Calculated properties

Formula	Space group	System	Theory	Remark	Result	observed
tetragonal GeBiSbS4	No. 119	-	PBE	-	formation energy per atom -0.17 eV atom⁻¹	-
fluorite-type Ga2Pt	No. 225	-	PBE	-	K_0 110 GPa	-
orthorhombic SnSi2Ge3	No. 44	+2.4% (001) biaxial strain, out-of-plane dimension fixed	PBE	-	energy difference ΔE with respect to the unstrained lattice 11.92 meV atom⁻¹; mean in-plane normal stress in the tension-positive convention 3.059 GPa	-
BaSrTi2O6	Pmm2	-0.5% biaxial strain in the (100) plane	PBEsol	doubtful: the cells may differ in a second way, such as a distortion that only some of them made, so their differences needn't come from the stated change	V/N 12.3 Å³ per atom	-
monoclinic Nb6AsP5	No. 5	uniaxial strain ε = +3% along [100]	PBE	-	energy difference ΔE with respect to the unstrained lattice 14.78 meV atom⁻¹; axial stress under uniaxial loading (tensile positive) 9.721 GPa	-
In3GaSe4	Pm	-2.4% uniaxial strain along [100]	PBE+D3(BJ)	-	longest Se bond length in the first coordination shell 2.661 Å; mean ε_trans 0.658 %	-
germanium	-	-	Tersoff (force field)	-	Hill shear modulus 58.05 GPa; E_Hill 138.7 GPa; stiffness matrix element C11 138.5 GPa; stiffness matrix element C12 44.43 GPa; stiffness matrix element C44 66.83 GPa; polycrystalline Poisson's ratio ν (Hill average) 0.195	shear modulus 56.46 GPa, Young's modulus 130.3 GPa (cubic, 298 K), C11 128.35 GPa (single crystal, 298 K), C12 48.3 GPa (diamond, 300 K), C44 67 GPa (diamond, single crystal), Poisson's ratio 0.28
orthorhombic ordered NbAs0.25P0.75	No. 25	(001)-plane biaxial strain: -1%	r2SCAN	-	longest Nb bond length in the first coordination shell 2.613 Å; (001) out-of-plane strain 0.927 %	-
Sc3InAlN5	Cm	-	GW (G0W0 from PBEsol)	-	calculated direct gap E_g,dir 2.844 eV	-
orthorhombic ordered Hf0.25Ti0.75O2	No. 65	(001)-plane biaxial strain: +0.5%	PBEsol	-	longest Ti bond length in the first coordination shell 2.025 Å; (001) out-of-plane strain -0.314 %	-
orthorhombic V3NbO8	No. 65	-	SCAN	-	calculated band gap 0.00 eV	-
Hf2ZrC3	C2/m	-	PBEsol	-	density of states within about 0.4 eV of the Fermi energy 0.146 states/eV per atom; total energy with respect to the P2/m-ordered phase -0.948 meV atom⁻¹	-
tetragonal As2TaNb3Ge4Sb2	No. 107	-	SevenNet-l3i5 (machine-learned potential)	-	K_0 152 GPa	-
monoclinic HfSi2N4	No. 9	uniaxial strain ε = -2.4% along [100]	PBE	-	conduction-band effective mass 0.50 m₀	-
rhombohedral NbInCS	No. 160	-	r2SCAN	-	hole conductivity effective mass (directional harmonic mean) 0.240 m₀	-
orthorhombic FeCaNa2F7	No. 46	-	PBE+U	-	maximum site-projected spin moment 4.440 μB	-
AuSbSe2	R3m	on the lattice of AuSbTe2	PBEsol	-	density of states within about 0.2 eV of the Fermi energy 0.293 states/eV per atom; mean Fermi velocity ⟨v_F⟩ 3.860 10⁵ m/s	-
monoclinic Sc5InYN7	No. 8	(001)-plane biaxial strain: -2%	PBEsol	-	calculated direct gap E_g,dir 0.892 eV	-
hexagonal Ru5Si3	No. 193	-	LDA	-	density of states within about 0.4 eV of the Fermi energy 0.729 states/eV per atom	-
GaInO3	R-3	on the lattice of ScInO3	PBEsol0	-	calculated band gap 3.16 eV	unstrained GaInO3 (β-Ga2O3 type, C2/m): band gap 3.3 eV (approximate)
SmO	Fm-3m	at 3 GPa	LAK	-	V/N 16.3 Å³ per atom	SmO (Fm-3m) at ambient pressure: volume 15.52 Å³/atom (diffraction)
TaNbGe4	P2	-	PET-MAD-S 1.6 (machine-learned potential)	-	Hill shear modulus 115.3 GPa; E_Hill 271.1 GPa	-
triclinic ZnCdMgO3	No. 1	P1 ordering, 69% unlike pairs	PBEsol	-	conduction-band effective mass 0.17 m₀	-
YScAlN3	I4mm	-	SevenNet-0+D3(BJ) (machine-learned potential)	-	V/N 11.7 Å³ per atom	-
tetragonal MgLiAs	No. 129	-	PBEsol	-	V/N 17.2 Å³ per atom	-
Sc2Ge2Te5	P-3m1	-	rev-vdW-DF2	-	conduction-band effective mass 0.50 m₀	-
cubic rubidium hexafluorosilicate	No. 225	uniaxial strain ε = +1% along [111]	PBEsol	-	lowest optical phonon frequency at Γ (imaginary shown as negative) 63.69 1/cm; average electronic part of the relative permittivity 1.945; long-wavelength index of refraction (isotropic average) 1.395; optical anisotropy Δn (n_e − n_o) 0.000	unstrained Rb2SiF6 (Fm-3m): refractive index 1.3534 (at 589 nm)
PtNi3Si4	Pm	at 2.5 GPa	PET-OMat-S (machine-learned potential)	-	V/N 12.8 Å³ per atom	-
B2 cesium iodide	-	P = 4.5 GPa	GW (G0W0 from LDA)	-	calculated direct gap E_g,dir 5.625 eV	CsI (Pm-3m) at ambient pressure: band gap 6.2 eV
MgCd2Zn2O5	C2/m	-2.25% uniaxial strain along [100], other dimensions held	PBE	-	energy difference ΔE with respect to the unstrained lattice 4.532 meV atom⁻¹; axial stress under uniaxial loading (tensile positive) -5.407 GPa	-
Sr3HfZrO7	I4mm	-	MACE-MPA-0 (machine-learned potential)	-	formation energy per atom -3.35 eV atom⁻¹	-
trigonal Sn2SbI	No. 156	-	PBEsol	without LO-TO splitting	maximum zone-center phonon frequency (no LO-TO splitting) 137 1/cm	-